Computed values

At the PBE level, CaNiBeN [P4/nmm] shows a calculated energy band gap of 0.00 eV.

At the r2SCAN level, Cs6LiO2 [Cmmm] shows a calculated energy band gap of 0.00 eV.

At the r2SCAN+rVV10 level, LaZnSn [P63/mmc] shows a calculated energy band gap of 0.00 eV.

According to r2SCAN, ordered RbK0.75Na0.25O [P-43m] has a calculated energy band gap of 1.99 eV.

At the HSE06 level, RbTlO2 [R-3m] shows a calculated energy band gap of 2.09 eV.

At the DD-RSH-CAM with spin-orbit coupling level, InSbO4 [I41md] shows a calculated energy band gap of 3.58 eV.

At the r2SCAN+rVV10 level, Ca(HSeO3)2·H2O [P-1] shows a calculated energy band gap of 4.73 eV.

According to HSE06, PbO [P4/nmm] has a calculated energy band gap of 2.23 eV. In the lab, PbO (P4/nmm) shows a band gap of 1.9 eV (tetragonal, indirect).

At the r2SCAN+rVV10 level, SnBr2 [Pnna] shows a calculated energy band gap of 2.44 eV. As measured, SnBr2 (Pnma) has a band gap of 3.4 eV (powder, 300 K, diffuse reflectance).

According to r2SCAN, Au4HgTl2 [R-3m] has a calculated energy band gap of 0.00 eV.

According to r2SCAN+rVV10, K2SiTe3 [C2/m] has a calculated energy band gap of 0.91 eV.

According to vdW-DF-cx, RhNbO4 [Cmm2] has a calculated energy band gap of 0.00 eV.

At the r2SCAN+rVV10 level, RuOsGe3 [P-4c2] shows a calculated energy band gap of 0.66 eV.

At the r2SCAN level, Fe2Se3 [Cc] shows a calculated energy band gap of 0.70 eV.

According to r2SCAN, Na3TlF6 [P-31c] has a calculated energy band gap of 4.31 eV.

According to HSE06, CsSnP [P63mc] has a calculated energy band gap of 1.02 eV.

At the r2SCAN level, NaRhH3 [Pm-3m] shows a calculated energy band gap of 0.00 eV.

At the r2SCAN+rVV10 level, Li3BeTeCl3 [R3m] shows a calculated energy band gap of 4.32 eV.

According to HSE06, Cs2LiTaS4 [Fddd] has a calculated energy band gap of 3.76 eV.

According to r2SCAN, PbBrCl [F-43m] has a calculated energy band gap of 3.51 eV.

At the HSE06 level, TlGaSn2Te6 [P1] shows a calculated energy band gap of 1.31 eV.

According to HSE06, IrI2Cl [C2/m] has a calculated energy band gap of 2.31 eV.

At the r2SCAN level, MgGa2S4 [I-4] shows a calculated energy band gap of 3.36 eV.

At the r2SCAN level, VCrP [Pnma] shows a calculated energy band gap of 0.00 eV.